Simulation summary

Formula & Symmetry & System & measured & Theory & Remark & Result \\
\hline
CBr4 & Cmc21 & - & - & MS2 & - & theoretical E_g (direct) 3.722 eV \\
Mg1 Pt8 & No. 139 & - & - & SCAN+rVV10 & - & density of electronic states g(E) within roughly 0.2 eV on either side of the Fermi level 0.861 states/eV per atom \\
Bi2 O10 P1 Ta1 & No. 69 & P = 8 GPa & - & DFT-PBEsol & - & cell volume per atom 11.8 Å³ per atom \\
Al1 Ni4 Zn1 Zr2 & No. 164 & - & - & DFT-r2SCAN & - & B_0 159 GPa \\
Pd7 Rh1 & No. 225 & - & - & DFT-r2SCAN & - & cell volume per atom 14.9 Å³ per atom \\
Co2 Li1 Si1 & No. 225 & - & - & SevenNet-0 (machine-learned potential) & - & cell volume per atom 10.3 Å³ per atom \\
Nb & Im-3m & -0.8% biaxial strain in the (110) plane & - & AM05 & - & density of electronic states g(E) within roughly 0.2 eV on either side of the Fermi level 1.553 states/eV per atom; mean Fermi velocity ⟨v_F⟩ 5.499 10⁵ m/s \\
O8 Sr1 Zn7 & No. 156 & - & - & rigid-ion Morse (force field) & - & B_0 123 GPa \\
Ag2TlSe2 & I4/mmm & on the lattice of Cu2TlSe2 & - & AM05 & - & density of electronic states g(E) within roughly 0.2 eV on either side of the Fermi level 0.547 states/eV per atom \\
F6 In1 Sb1 & No. 148 & same cell size and shape as InAsF₆ & - & DFT-HSE06 & doubtful: two programs disagree under PBEsol & conduction-band effective mass 0.79 m0 \\
Al6 Co1 Cu2 Ir1 & No. 156 & sheared by +2.25% between the [0001] and [11̄00] axes & - & DFT-r2SCAN & - & mean nearest-neighbor separation 2.433 Å; distance from iridium to the closest atom in its first coordination shell 2.413 Å; maximum distance from Ir to its first-shell neighbors 2.844 Å \\
Ge1 Hg1 Li2 S2 Se2 & No. 42 & biaxial ε_∥ = -2%, (001) plane & - & DFT-HSE06 & - & cell volume per atom 22.5 Å³ per atom \\
CH₃F & No. 14 & P = 2 GPa & - & DFT (LDA) & doubtful: the cells may differ in a second way, such as a distortion that only some of them made, so their differences needn't come from the stated change & harmonic mean of the directional hole effective masses 1.993 m0 \\
Ba1 Nb5 O8 & No. 83 & - & - & DFT-HSE06 & doubtful: it includes the strain energy of another functional's geometry & formation enthalpy -2.58 eV/atom \\
zinc tantalate & No. 5 & biaxial ε_∥ = -1.2%, (001) plane & - & DFT-PBEsol & doubtful & harmonic mean of the directional hole effective masses 1.982 m0 \\
C₁₃H₁₇I₂N₅O₂Pt & No. 2 & - & - & rVV10 & - & ρ 2.497 g cm⁻³; mean nearest-neighbor separation 1.219 Å; length of lattice vector a 7.182 Å; unit cell dimension b 11.97 Å; c lattice constant 11.97 Å; average distance from the I site to its first coordination shell 2.760 Å \\
Mg2Cd3Se3Te2 & R3m & -4.5% biaxial strain in the (10-10) plane & - & DFT-HSE06 & - & theoretical band gap 1.03 eV \\
Sr2AuPd3Ga4 & P-4m2 & - & - & DFT-r2SCAN & - & cell volume per atom 20.4 Å³ per atom \\
Fe1 Ni1 Pt2 & No. 123 & sheared by +4.5% between the [110] and [001] axes & - & r2SCAN+SOC & - & density of electronic states g(E) within roughly 0.2 eV on either side of the Fermi level 0.595 states/eV per atom; largest local magnetic moment (spin contribution) 3.428 μB; magnitude of the largest atomic orbital magnetic moment 0.084 μB \\
Cs2 Ni1 Pd1 Se4 Tl2 & No. 25 & - & - & BLYP & doubtful: it includes the strain energy of another functional's geometry & formation enthalpy -0.64 eV/atom \\
RbTiBr3 & P63/mmc & -2.4% biaxial strain in the (11-20) plane, other dimensions held & - & DFT-r2SCAN & doubtful: the k-mesh, or the interpolation on it, may be too coarse & total magnetic moment per atom 0.28 μB per atom \\
As1 Nb1 Ti1 & No. 129 & - & - & HISS & - & density of electronic states g(E) within roughly 0.2 eV on either side of the Fermi level 0.348 states/eV per atom \\
Ba4 S1 Sb2 & No. 139 & - & - & rev-vdW-DF2 & - & conduction-band effective mass 0.22 m0 \\
Hf1 Se6 Sn2 & No. 12 & - & - & DFT-HSE06 & - & theoretical E_g (direct) 1.371 eV \\
ScHf2Fe9 & R-3m & -1.5% uniaxial strain along [0001] & - & DFT-PBEsol & - & total magnetic moment per atom 1.06 μB per atom \\
titanium monosulphide & No. 187 & - & TiS (R-3m): volume 14.86 Å³/atom (diffraction) & DFT-r2SCAN & - & cell volume per atom 14.9 Å³ per atom \\
HgInGa4Se8 & P-42m & -0.5% biaxial strain in the (001) plane & - & WC & - & density of electronic states g(E) within roughly 0.4 eV on either side of the Fermi level 0.264 states/eV per atom \\
Y2Se3 & P-3m1 & +2.25% shear strain between [1-100] and [0001] & - & GW (G0W0 from PBEsol) & - & theoretical E_g (direct) 2.414 eV; median optical transition energy 5.386 eV \\
F8 Na2 U1 & No. 139 & - & - & PBEsol+SOC & - & cell volume per atom 14.8 Å³ per atom \\
C27H22N2O & P-1 & at 1 GPa & - & HSE06+D3(BJ) & - & theoretical band gap 2.55 eV \\
Ba1 Cu1 La1 S2 Se1 & No. 63 & - & - & DFT-r2SCAN & - & theoretical E_g (direct) 1.687 eV \\
MgBeHg2Te4 & P3m1 & - & - & r2SCAN0 & - & theoretical band gap 1.87 eV \\